trigonal Hg3TaF6 [P-31m, no. 162] | r2SCAN+rVV10 | E_f -2.4 eV atom⁻¹
orthorhombic Sb6O13 [Imm2, no. 44] | DFT (PBEsol) | computed minimum vertical gap between the valence and conduction bands 2.04 eV
tetragonal BiOBr [P4/nmm] | DFT (PBE) | mean atomic volume 25 Å^3/atom; vs lab value: volume = 20.64 Å³/atom (diffraction)
trigonal GdBrCl [P-3m1, no. 164] | r2SCAN+rVV10 | computed band gap 0.6 eV
rhombohedral Li2BeH4 (lithium tetrahydroberyllate) [R-3, no. 148], compare: structure | LDA against the same structure | LDA energy above the lower-energy polymorph in the trial report 63 meV per atom
Na2CoO3 [C2/m], double counting: following, kelvin: 600 | PBEsol+DMFT at 600 K, paramagnetic | paramagnetic bandgap E_g calculated with DMFT 0.0 eV | largest PM-state long-lived site magnetic moment along one axis calculated with DMFT 1.0 Bohr magnetons | max. local √⟨m_z²⟩ (DMFT) 1.58 Bohr magnetons
Ba3CaP2Cl2 [Cm] | r2SCAN+rVV10 | net magnetic moment μ 0.0 μ_B/atom
cubic YFeH3 [Pm-3m, no. 221] | DFT (PBE) | volumetric mass density 5.55 g/cm3 | energy above the convex hull of competing phases 85 meV per atom | atomization energy per atom 3.59 eV atom⁻¹ | electronic DOS g(E_F) 0.05 per eV per atom
BaI2 [P-62m] | DFT (PBE) | net magnetic moment μ 0.0 μ_B/atom
tetragonal Ca4SbAsO [I4mm, no. 107] | diffusion Monte Carlo on cohesion (with LDA's fixed nodes) | cohesive energy E_coh from diffusion quantum Monte Carlo 4.04 eV atom⁻¹
SnP7 [R-3], gap: HSE06, wavelength: 589, thickness: 500 | r2SCAN with independent particles and HSE06's gap, at 589 nm | refractive index n at 589 nm (below the direct band gap) 3.15 | birefringence Δn at 589 nm for a photon energy below the direct gap 0.252
monoclinic KCl7 [P21/m, no. 11] | DFT (r2SCAN) | net magnetic moment μ 0.0 μ_B/atom
trigonal K3AlV2O8 [P-3m1, no. 164] | DFT (r2SCAN) | mean atomic volume 14 Å^3/atom
orthorhombic MnSeO4 (manganese selenate) [Cmcm, no. 63] | DFT (PBE) | E_f -0.9 eV atom⁻¹
orthorhombic Cu2GaSiPS3 [Pmn21, no. 31] | DFT (r2SCAN) | net magnetic moment μ 0.0 μ_B/atom
orthorhombic LiScNiAl3 [Cmcm, no. 63] | DFT (PBE) | net magnetic moment μ 0.0 μ_B/atom